With DFT (LDA), we obtain for CuAu-ordered InGaP2 in P-4m2 a Debye temperature ΘD from the average sound velocity of 357.5 K.
With MACE-MPA-0 (machine-learned potential), we obtain for CdMgO4Zn2 in P3m1 (+1.5% biaxial strain parallel to (0001)) a strain energy per atom of 2.992 meV per atom and an average in-plane stress (tensile positive) of 2.329 GPa.
Calculations on AsGa3Sb2 in I-4m2 (-1.5% biaxial strain parallel to (001)) with LAK yield a mean atomic volume of 27.8 Å3/atom.
Calculations on Ba2InO6V in P4/mmm with PET-MAD-S 1.6 (machine-learned potential) yield a mean atomic volume of 13.6 Å3/atom.
Calculations on NbSi6Ta2 in C222 (+3% biaxial (001) strain at constant perpendicular cell length) with DFT (LDA) yield a density of states within about 0.2 eV of the Fermi energy of 0.357 states/eV per atom.
With DFT (PBEsol), we obtain for ScHF2 in P4/mmm a mh* (harmonic average over directions) of 0.655 m_e.
In experiments on GaInS3 (P61), the band gap is 2.73 eV (imaging spectroscopic ellipsometry). Calculations on GaInS3 in R3c with HSE06@PBE (remark: doubtful: the step to a band edge, which was taken from another method's bands, may not hold here) yield a calculated energy band gap of 0.93 eV.
With DFT (PBE), we obtain for HfS4Sn in P21/c a calculated energy band gap of 0.23 eV.
With DFT (r2SCAN), we obtain for Al2Ga6Se7Te in P3m1 a mh* (harmonic average over directions) of 0.282 m_e.
Experimentally, unstrained Co2Nb (Fd-3m) has a volume of 12.95 Å³/atom (diffraction). With DFT (PBEsol), we obtain for Co2Nb in Fd-3m (+1% biaxial strain parallel to (111)) a mean atomic volume of 12.3 Å3/atom.
Calculations on FeMgO2 in R-3m (+1.6% biaxial (0001) strain at constant perpendicular cell length) with DFT (PBEsol) yield a magnetization M of 1.00 Bohr magnetons per atom.
Calculations on ordered PtS0.5Se1.5 in P21/m (uniaxially strained by -0.5% along [001]) with PBE+D3(BJ) yield a calculated energy band gap of 0.00 eV.